{"formula": "ordered Ga₀.₈Al₀.₂P", "sg": "No. 119", "case": "(100) face, 5.8 Å slab", "xc": "PBE", "electron affinity [eV]": 4.96}
{"formula": "MgZn5O6", "sg": "Cm", "case": "Cu substituting for Zn (site 5 of 5), 1 in 15", "xc": "revPBE+D3(BJ)", "remark": "doubtful: it includes the strain energy of another functional's geometry", "substitution energy [eV]": 3.02}
{"formula": "FeB-type TiSi", "case": "(001) face, 7.4 Å slab", "xc": "PBEsol", "density of states within about 0.2 eV of the Fermi level [states/eV per atom]": 1.070}
{"formula": "ZnO", "sg": "F-43m", "case": "(110) surface, 9.7 Å film", "xc": "rigid-ion Morse (force field)", "surface energy [J/m²]": 1.29}
{"formula": "ordered Ga₀.₂₅Al₀.₇₅N", "sg": "No. 8", "case": "neutral Li in an interstitial position (Liᵢ), 32-atom simulation cell", "xc": "PBE", "largest shift of a host atom [Å]": 0.159}
{"formula": "ordered Ge₀.₅Si₂Sn₀.₅C₂", "sg": "No. 156", "case": "neutral Si vacancy defect (VSi) (site 1 of 4), 30-atom supercell, referenced to the pure elements", "xc": "PBE", "formation energy [eV]": -1.65}
{"formula": "CuLaSrO₄", "sg": "No. 107", "xc": "r²SCAN", "remark": "doubtful: it includes the strain energy of another functional's geometry", "formation energy [eV per atom]": -2.46}
{"formula": "WSSe", "case": "neutral S antisite on the W site (SW) in a sheet, 36-atom simulation cell", "xc": "HSE06@PBE", "calculated widest gap near the Fermi level [eV]": 0.796, "calculated gap between filled and empty levels [eV]": 0.796}
{"formula": "RbKSeBr₆", "sg": "No. 119", "xc": "PET-OMat-S (machine-learned potential)", "volume [Å³ per atom]": 35.1}
{"formula": "TiHf₄Ta₃Si₈", "sg": "No. 25", "xc": "PBEsol", "calculated band gap [eV]": 0.00}
{"formula": "L12 PtCo₃", "xc": "PBEsol", "lattice constant a [Å]": 3.603, "density [g/cm³]": 13.20, "mean distance to the nearest neighbour [Å]": 2.548, "shortest distance between two atoms [Å]": 2.548, "experimental value": "a = 3.664 Å"}
{"formula": "Co3Al4", "sg": "Cm", "case": "(010) surface, 6.8 Å film", "xc": "LDA", "remark": "doubtful: it includes the strain energy of another functional's geometry", "surface energy [J/m²]": 2.50}
{"formula": "SnMn₃", "sg": "No. 194", "case": "(0001) face, 6.5 Å slab", "xc": "PBE", "density of states within about 0.2 eV of the Fermi level [states/eV per atom]": 1.141, "spin polarisation near the Fermi level [%]": -41.90, "largest spin moment on one atom [μB]": 3.361}
{"formula": "LaSO", "sg": "No. 64", "xc": "r²SCAN", "volume [Å³ per atom]": 19.5, "experimental value": "volume = 19.43 Å³/atom (diffraction)"}
{"formula": "ordered Mg₀.₅Zn₀.₅SiO₃", "sg": "No. 146", "xc": "RPBE", "remark": "doubtful: it includes the strain energy of another functional's geometry", "energy of mixing from ZnSiO3 and MgSiO3 in the R-3 structure [meV/atom]": -4.669}
{"formula": "CdO", "sg": "No. 216", "case": "(110) face, 3.6 Å slab", "xc": "HSE06", "calculated band gap [eV]": 2.23, "experimental value": "bulk CdO (Fm-3m): optical gap = 2.2 eV"}
{"formula": "Au₂Ag", "sg": "No. 71", "case": "Ga atom occupying an Au lattice site (GaAu), x_Ga = 25%", "xc": "PBEsol", "lattice constant a [Å]": 2.810, "lattice constant b [Å]": 4.175, "mean distance from the doped site to its 12 nearest neighbours [Å]": 2.867}
{"formula": "ordered Zr₀.₂₅Ti₀.₇₅O₂", "sg": "No. 6", "case": "neutral Ti vacancy defect (VTi) (site 2 of 3), 24-atom simulation cell", "xc": "r²SCAN", "mean outward shift of the defect site's first shell of neighbours [Å]": -0.142, "largest shift of a host atom [Å]": 1.479}
{"formula": "Sr2PdZnSi6", "sg": "Cm", "case": "(010) surface, 4.4 Å film", "xc": "PBE", "surface energy [J/m²]": 0.73}
{"formula": "Ni3AuIn2", "sg": "I4mm", "xc": "PBEsol", "formation energy [eV per atom]": -0.05}
{"formula": "TaNbB2", "sg": "Amm2", "xc": "PBEsol", "lowest optical phonon at the zone centre (negative if imaginary) [cm⁻¹]": 203.9}
{"formula": "ordered Mg₀.₅Zn₀.₅O", "sg": "No. 166", "case": "(101̄0) face, 4.4 Å slab", "xc": "HSE06@PBE", "electron affinity [eV]": 3.10}
{"formula": "Co₄MoNb", "sg": "No. 216", "case": "Ta atom occupying a Nb lattice site (TaNb), 1 of 4 replaced", "xc": "PBEsol", "substitution energy [eV]": -0.20}
{"formula": "Al₂InAs₂Sb", "sg": "No. 44", "case": "(010) face, 8.5 Å slab", "xc": "HSE06@PBE", "ionization potential [eV]": 5.00}
{"formula": "Mg₂GeHfO₆", "sg": "No. 146", "case": "Ga atom occupying a Hf lattice site (GaHf), 1 of 4 replaced", "xc": "optB86b-vdW", "calculated widest gap near the Fermi level [eV]": 4.080, "calculated gap between filled and empty levels [eV]": 0.000}
{"formula": "WGeSi", "case": "slab model of the (110) surface, roughly 12 Å in thickness, outermost Ge sites occupied by Pt", "xc": "PBE", "density of states within about 0.2 eV of the Fermi level [states/eV per atom]": 0.547}
{"formula": "ilmenite-type ZnGeO3", "sg": "R-3", "case": "In substituting for Ge, 1 in 8", "xc": "PBE", "lattice constant a [Å]": 5.099, "lattice constant c [Å]": 14.09, "mean distance from the doped site to its 6 nearest neighbours [Å]": 2.159, "change in volume per atom [%]": 2.254}
{"formula": "TiO₂-II", "sg": "No. 60", "case": "(100) face, 6.8 Å slab", "xc": "HSEsol", "electron affinity [eV]": 4.88, "experimental value": "TiO2 (rutile, P42/mnm): electron affinity = 4 eV (single crystal, derived from Au barrier height, assuming effective mass 9 m0, Au Schottky barrier)"}
{"formula": "IrTiO₄", "sg": "No. 65", "case": "(100) face, 6.4 Å slab", "xc": "LDA", "work function [eV]": 5.91}
{"formula": "C54 TiSi₂", "sg": "No. 70", "case": "Ga atom occupying a Si lattice site (GaSi), x_Ga = 6.25%", "xc": "PBEsol", "density of states within about 0.4 eV of the Fermi level [states/eV per atom]": 0.395}
{"formula": "AlGa₅P₆", "sg": "No. 156", "case": "neutral P antisite on the Ga site (PGa) (site 2 of 5), 36-atom simulation cell", "xc": "r2SCAN+rVV10", "calculated widest gap near the Fermi level [eV]": 0.598, "calculated gap between filled and empty levels [eV]": 0.306}
{"formula": "Cu₂Ca₃O₄Cl₂", "sg": "No. 139", "case": "neutral F in an interstitial position (Fᵢ), 44-atom supercell, referenced to the pure elements", "xc": "r2SCAN+D4", "remark": "doubtful: it includes the strain energy of another functional's geometry", "formation energy [eV]": -1.77}